crystal, space group, method, mean atomic volume [Å3/atom], measured
BaRh₄O₈, "R3̄m, no. 166", DFT (r2SCAN), 15.3, -
C₁₁H₁₈Cl₃N₂NbO₂, "P1̄, no. 2", r²SCAN+rVV10, 10.4, -
Ca2GaSn2, C2/m, DFT (r2SCAN), 27.0, -
perovskite CaRhO3, Pnma, DFT (r2SCAN), 11.3, -
K2RuBr4Cl2, C2/m, r²SCAN+rVV10, 27.9, -
Na3LaU2S6, C2/m, DFT (r2SCAN), 24.6, -
C₄H₁₄Li₂O₁₂P₄, "C2/c, no. 15", r²SCAN+rVV10, 9.3, "volume 9.78 Å³/atom (293 K, diffraction)"
Ca₄AmN₅, "I4/m, no. 87", DFT (r2SCAN), 14.6, -
Ba₂ScPd₃Sb₄, "P4̄m2, no. 115", r²SCAN+rVV10, 25.3, -
Sr₂YPuO₆, "P2₁/c, no. 14", r²SCAN+U, 15.2, -
Sr₂NiF₆, "P4₂/mnm, no. 136", r²SCAN+U, 16.2, -
FrCl₈, "C2/m, no. 12", r²SCAN+rVV10, 29.2, -
BaCuTiSe₃, "Cmcm, no. 63", DFT (r2SCAN), 23.3, -
La₂RhIr₃P₄, "P4̄m2, no. 115", DFT (r2SCAN), 17.1, -
RaBe2As2, I4/mmm, DFT (r2SCAN), 20.7, -
SrCa₃Mg, "Pm3̄m, no. 221", DFT (r2SCAN), 41.1, -
barium metaniobate, "C2/m, no. 12", DFT (r2SCAN), 15.7, BaNb2O6 (P21/c): volume 13.86 Å³/atom (diffraction)
Au₈Ga₂Sn, "C2/m, no. 12", DFT (r2SCAN), 19.3, -
Ag₃GeF₆, "Pnnm, no. 58", DFT (r2SCAN), 13.7, -
Li₂SrSnO₄, "I4̄2m, no. 121", DFT (r2SCAN), 12.7, -
La₆P₂TeS₃, "C2/m, no. 12", r²SCAN+rVV10, 27.4, -
Lu₃U₂O₁₀, "C2/m, no. 12", r²SCAN+U, 12.2, -
SrAlTcO₅, "C2/c, no. 15", DFT (r2SCAN), 12.8, -
hexagonal rubidium nickel fluoride, -, r²SCAN+U, 14.1, volume 14.09 Å³/atom (diffraction)
Ce3(BO3)S3, P-1, DFT (r2SCAN), 18.6, -
Na₃Np₂VN₆, "C2/m, no. 12", DFT (r2SCAN), 13.2, -
C₁₂H₁₀N₂O₅, "P1̄, no. 2", r²SCAN+rVV10, 9.4, -
La₆Sn₂Te₃Se, "C2/m, no. 12", r²SCAN+rVV10, 33.6, -
RbTiPo₂, "C2/c, no. 15", r²SCAN+rVV10, 40.1, -
Heusler Ru2TaAl, Fm-3m, DFT (r2SCAN), 14.5, -
CuAmBr6, C2/m, r²SCAN+U+rVV10, 30.1, -
ZrTeSe₂, "P2₁/m, no. 11", r²SCAN+rVV10, 25.7, -